LiNbO3 (R3c): theory against experiment

Density: calculated: LDA 4.839 g/cm³ | experiment: 4.63 g/cm³ (single crystal); 4.6 g/cm³; 4.64 g/cm³ (298 K)
Volume: calculated: vdW-DF-cx 10.7 Å³/atom; LDA 10.15 Å³/atom; PET-OMat-S (machine-learned potential) 11.05 Å³/atom | experiment: 10.62 Å³/atom (diffraction); 10.62 Å³/atom (293 K, diffraction); 10.55 Å³/atom (diffraction)
Lattice constant a: calculated: LDA 5.067 Å | experiment: 5.148 Å (single crystal, congruent composition); 5.15 Å (ferroelectric, single crystal, 298 K)
Band gap: calculated: vdW-DF-cx 3.33 eV; HSE06@PBE 5.49 eV; r²SCAN 3.97 eV; PBE 3.47 eV; LDA 3.50 eV | experiment: 4.0 eV (trigonal); 3.88 eV (UV absorption edge); 3.85 eV (optical gap, optical absorption); 4.19 eV (ultraviolet reflectivity)
Lattice constant c: calculated: LDA 13.69 Å | experiment: 13.869 Å (293 K, diffraction)